BBaGaH2O3 [P6_3/m] by SevenNet-l3i5+D3(BJ) (machine-learned potential) → bulk modulus 73 GPa
AsIn4N3 [P-43m] by DFT (r2SCAN) → bulk modulus 108 GPa
GePb2Se3 [P-3m1] by DFT-PBE → bulk modulus 50 GPa
N5Nb3V2 [I4/mmm] by PET-OMat-S (machine-learned potential) → bulk modulus 280 GPa
Si2Sn [Imma], in the unit cell of GeSi2 by PET-MAD-S 1.6 (machine-learned potential) → bulk modulus 130 GPa
BiCdLi [F-43m], in the unit cell of LiMgBi by vdW-DF-cx (remark: doubtful: the differences between the cells may be largely numerical noise or rounding) → bulk modulus 38 GPa
AgCl [P6_3mc] by DFT-PBEsol → bulk modulus 39 GPa; vs observed: AgCl (Fm-3m): bulk modulus 44 GPa
CdS [F-43m], in the unit cell of CdSe by PW91 → bulk modulus 29 GPa; vs observed: unstrained CdS (P63mc): bulk modulus 62 GPa
AsB3PSb [P3m1] by MACE-MPA-0 (machine-learned potential) → bulk modulus 145 GPa
GeHfO4 [F-43m] by SevenNet-l3i5 (machine-learned potential) → bulk modulus 90 GPa; vs observed: GeHfO4 (I41/a): bulk modulus 242 GPa (high-pressure angle-dispersive powder X-ray diffraction)
RuNiSi2 [Pmn21] by DFT-PBE → bulk modulus 194 GPa
CdHgSe3Zn [P3m1] by DFT-PBE → bulk modulus 47 GPa